Calculated properties

Crystal	Space group	System	Theory	Remark	Result	experimental value
orthorhombic GaAlPSb	P222_1, No. 17	-	r2SCAN	-	G_Hill 41.74 GPa; Hill Young's modulus E_H 104.0 GPa; ν_H 0.245; calculated Vickers hardness (empirical relation) 6.302 GPa; aggregate compressional wave velocity V_P 5.410 km s⁻¹; transverse acoustic velocity v_T in polycrystalline form 3.142 km s⁻¹	-
monoclinic Mg2ZnO3	C2/m, No. 12	(100) facet, 19.2-Å-thick slab	PBE+D3(BJ)	-	IP 5.32 eV	-
BaCoNiAs2	I-4m2	-	PET-OMat-S (machine-learned potential)	-	K_0 64 GPa	-
Pb2TeS	R-3m	(11-20) surface, 4.4 Å film	LDA	-	conduction band minimum below the vacuum level 3.73 eV	-
trigonal Al5GaN6	P31m, No. 157	-	PBEsol	without LO-TO splitting	highest optical phonon frequency at Γ 719 cm⁻¹	-
orthorhombic NbTiSiGe	Pmmm, No. 47	-	PBE	-	lattice parameter a 3.619 angstrom; lattice constant b 4.655 angstrom; c-axis length 7.580 angstrom	-
Cu (copper)	-	(0001)-oriented slab, approximately 15 Å thick, with Ag on the outermost Cu sites	PBE	-	work function φ 4.58 eV	-
cubic RbBH4	F-43m	(001) surface, 7.0 Å film	PET-OMAD-S+D3(BJ) (machine-learned potential)	-	surface energy per unit area 0.22 J/m^2	-
rhombohedral PbCdSSe	R3m, No. 160	(11-20) facet, 8.2-Å-thick slab	PBEsol	-	conduction band minimum below the vacuum level 3.67 eV	-
Ga4AlP5	Imm2	(100) surface, 7.8 Å film	LDA	-	conduction band minimum below the vacuum level 4.28 eV	-
rhombohedral HfSn2S6	R-3, No. 148	atomically thin sheet, 2L	PBE+D3(BJ)	-	IP 6.80 eV	-
L12 AuCu3	Pm-3m, No. 221	(111) facet, 6.4-Å-thick slab	r2SCAN	-	surface energy per unit area 1.35 J/m^2	-
WMoS3Te	P3m1	As substituting for Te (next to 3 Mo), 16.7% As	LAK	doubtful: the k-mesh, or the interpolation on it, may be too coarse	net μ_spin per cell 0.375 Bohr magnetons; maximum site-projected spin moment 0.089 Bohr magnetons	-
monoclinic Ga3V3N8	Pm, No. 6	C(N) center (site 3 of 8), 1 out of 16	LDA	doubtful: it includes the strain energy of another functional's geometry	ΔE_sub 3.94 eV	-
NaLiCO3	C2/m	-	r2SCAN	-	electron effective mass 0.69 m0	-
rock-salt TiN	Fm-3m	(001) surface, 6.4 Å film	PBE	-	work function φ 2.88 eV	TiN (Fm-3m): work function 4.6 eV
orthorhombic NiSi (nickel monosilicide)	Pmmn, No. 59	(110) facet, 8.9-Å-thick slab	rSCAN	-	calculated energy band gap 0.00 eV	bulk NiSi (Pnma): band gap 0 eV (a metal, no gap)
Sb2AsS2	C2/m	neutral Sb-on-As antisite, 30-atom cell	rSCAN	doubtful: the average over energy may be far from the value at the Fermi level itself, and can even change the other way	density of states N(E) averaged over approximately E_F ± 0.4 eV 0.015 states/eV per atom	-
orthorhombic NbMo3S8	Pmm2, No. 25	neutral Vac(S) center (site 3 of 4), supercell of 24 atoms	PBE+D3(BJ)	-	mean outward relaxation of the nearest neighbours around the defect -0.049 angstrom; maximum host-atom displacement 0.069 angstrom	-
tetragonal LaFeSi	P4/nmm, No. 129	neutral Fe(i) center, supercell of 24 atoms	r2SCAN	-	maximum host-atom displacement 0.283 angstrom	-
trigonal SnPbSSe	P3m1, No. 156	(11-20) facet, 8.1-Å-thick slab	PBEsol	-	surface energy per unit area 0.30 J/m^2	-
trigonal In2GaAs2Sb	P3m1, No. 156	neutral As(Sb) center, supercell of 24 atoms	PBEsol	-	mean outward relaxation of the nearest neighbours around the defect -0.122 angstrom; maximum host-atom displacement 0.162 angstrom	-
Sn4SSe7	C2	-	r2SCAN+D3(BJ)	doubtful: it includes the strain energy of another functional's geometry	heat of formation -0.40 eV atom⁻¹	-
theta-alumina	-	(100) facet, 5.8-Å-thick slab	MS2	-	IP 7.12 eV	-